Computed values

crystal, space group, observed, functional, remark, net magnetization [μ_B/atom]
LaAs, No. 221, -, r²SCAN+rVV10, -, 0.0
As2SeS2, No. 14, -, r²SCAN+rVV10, -, 0.0
KTi4As5, No. 187, -, PBEsol, -, 0.0
Lu2AuO2F3, C2/m, -, HSE06, -, 0.0
CaLaMgTaO6, No. 7, -, r2SCAN, -, 0.0
CaMnCu3Ge3, No. 129, -, r²SCAN+rVV10, -, 0.0
LaMn2Ge2, I4/mmm, "saturation moment per atom = 0.624 μB (single crystal, 10 K, SQUID magnetometry)", PBE, -, 0.0
NaEuPO4, P1, -, r2SCAN, the magnetic order is undecided, 1.0
V4Mn3Cu, Im-3m, -, r2SCAN, -, 0.1
Li3AlP2, Cmce, -, r²SCANh, -, 0.0
DyPt2Si, No. 62, -, r2SCAN, 4f moments left out, 0.0
Lu2Ni12Si5, R-3m, -, r2SCAN, -, 0.0
RhRuTcO6, No. 102, -, r2SCAN, -, 0.0
Cs2Co2O5, No. 12, -, r²SCAN+U, -, 0.0
Mn4Fe2As3, No. 38, -, PBE, -, 1.5
U3Mn2FeGe3, No. 44, -, r2SCAN, the magnetic order is undecided, 0.3
IrCuGe4, I4/mcm, -, r2SCAN, -, 0.0
ZrVTe, No. 129, -, r²SCAN+rVV10, -, 0.0
ZrSiTe, P-3m1, -, r²SCAN+rVV10, -, 0.0
Pt(CN)2, No. 65, -, r2SCAN, -, 0.0
NaAlH4, No. 63, -, PBE, -, 0.0
BaAc2Cu2O6, No. 139, -, r2SCAN, -, 0.0
Np2MoO7, Cmcm, -, r2SCAN, the magnetic order is undecided, 0.6
Sc3Pt4In, No. 166, -, r2SCAN, -, 0.0